Task: estimate the PBEsol result for La2YRu3Si6 in C2/m.
Answer: volume 18.4 Å³ per atom

Task: estimate the r2SCAN+SOC result for HfTa2V3C3 in P3m1.
Answer: volume 12.7 Å³ per atom

Task: estimate the PBEsol result for CdZn2Ir3Sr6 in #8.
Answer: volume 32.5 Å³ per atom

Task: estimate the PBEsol result for HfSiO4 in I41/amd (+1.5% biaxial strain in the (001) plane).
Answer: volume 11.0 Å³ per atom
In experiments on unstrained HfSiO4 (I41/amd), the volume is 10.73 Å³/atom (diffraction).

Task: estimate the r²SCAN result for Au2Cs3Cl in #71.
Answer: volume 46.3 Å³ per atom

Q: What does SOGGA give for Pd2MgCa2 in #12?
A: The volume is 22.0 Å³ per atom.

Q: What does BEEF-vdW give for CdSnSTe in Cm?
A: The volume is 33.5 Å³ per atom.

Q: What does PBEsol give for ordered Mg0.125Cd0.875O in #156?
A: The volume is 15.5 Å³ per atom.

Task: estimate the SOGGA result for CuPt3 in #65.
Answer: volume 14.0 Å³ per atom

Q: What does HISS give for GaK2F5 in #123?
A: The volume is 17.3 Å³ per atom.

Q: What does r²SCAN give for CoTa5 in #12?
A: The volume is 16.7 Å³ per atom.

Task: estimate the PBEsol result for MoWTaTi in #35.
Answer: volume 16.0 Å³ per atom

Task: estimate the optB86b-vdW result for PbCdAgNaO4 in #82.
Answer: volume 17.1 Å³ per atom

Q: What does r²SCAN give for ordered AlAs0.8Sb0.2 in #119?
A: The volume is 24.1 Å³ per atom.

Q: What does HSE06 give for BeZn2Te3 in P3m1?
A: The volume is 26.8 Å³ per atom.

Q: What does PET-OMAD-S (machine-learned potential) give for Sc3In2P5 in #12?
A: The volume is 19.3 Å³ per atom.